## hexagonal Ca2Cd2AlAs (P-6), +1% biaxial strain in the (0001) plane
PET-OMat-S (machine-learned potential) results
V/N: 24.6 Å3/atom

## trigonal Si2GeSn (P3m1)
r2SCAN results
V/N: 23.9 Å3/atom

## Co2Ag (I4/mmm)
MACE-MPA-0 (machine-learned potential) results
V/N: 13.4 Å3/atom

## VGe3 (Pm-3n), -1.5% uniaxial strain along [111]
PBEsol results
V/N: 15.8 Å3/atom

## tetragonal Sr2ZrRuO6 (I4/m), at 1.5 GPa
PBEsol results
V/N: 12.7 Å3/atom

## cubic gallium mononitride, +0.5% uniaxial strain along [111]
GFN1-xTB (tight binding) results
V/N: 13.0 Å3/atom
measured: unstrained GaN (P63mc): volume = 11.52 Å³/atom (diffraction)

## rhombohedral CuAlTi2O6 (R3), -1% uniaxial strain along [1-100]
PBE results
V/N: 10.0 Å3/atom

## orthorhombic K2CoSe2 (Ibam), spins alternating (001) planes
PBEsol results
V/N: 27.5 Å3/atom

## trigonal MoVC2 (P-3m1)
PBE results
V/N: 10.0 Å3/atom

## tetragonal zirconium disulphide (ZrS2) (P42/nmc)
vdW-DF-cx results
V/N: 20.4 Å3/atom

## trigonal CdZnSe2 (P3m1), at 6 GPa
PBEsol results
V/N: 23.1 Å3/atom

## monoclinic Hf2CN (C2/m), -2% uniaxial strain along [100]
PET-OMat-S (machine-learned potential) results
V/N: 12.0 Å3/atom